Computed values

| crystal | space group | system | method | V/N [Å³/atom] | experiment |
|---|---|---|---|---|---|
| Ba2 O5 Sb2 | P2$_{1}$/c | - | DFT (PBE) | 18 | - |
| beta-quartz SiO$_{2}$ | - | biaxial ε$_{∥}$ = +1.5%, (10$\bar{1}$0) plane | MACE-MPA-0 (machine-learned potential) | 14 | unstrained SiO2 (P6222): volume = 13.23 Å³/atom (diffraction) |
| ordered Li$_{0.5}$Na$_{0.5}$Cl$_{0.5}$Br$_{0.5}$ | R3m | - | PET-OMat-S (machine-learned potential) | 22 | - |
| ordered Sn$_{0.5}$Si$_{0.5}$O$_{2}$ | P2 | uniaxial strain ∥ [010]: +1.5% | PET-OMat-S (machine-learned potential) | 16 | - |
| ordered Ge$_{0.625}$Si$_{0.375}$ | P3m1 | biaxial ε$_{∥}$ = +2%, (0001) plane | Tersoff (force field) | 22 | - |
| Al3 As1 P2 | P3m1 | - | DFT-LDA | 21 | - |
| Cd2 K1 O3 Rb1 | R$\bar{3}$m | 3 GPa | DFT-LDA | 21 | - |
| Br1 F6 K1 | R$\bar{3}$ | - | SevenNet-l3i5 (machine-learned potential) | 16 | - |
| Bi2 Ge1 Se1 Te3 | Imm2 | - | PET-OMAD-S (machine-learned potential) | 32 | - |
| Cd2Zn2S3Se | P3m1 | -3% biaxial strain in the (0001) plane | DFT (PBEsol) | 22 | - |
| B20 RuGe | P213 | at 8 GPa | DFT-LDA | 13 | - |
| Be1 Na1 Sb1 | P6$_{3}$/mmc | biaxial ε$_{∥}$ = -2.4%, (0001) plane | r2SCAN meta-GGA | 22 | unstrained Be1 Na1 Sb1 (P63/mmc): volume = 23.10 Å³/atom (diffraction) |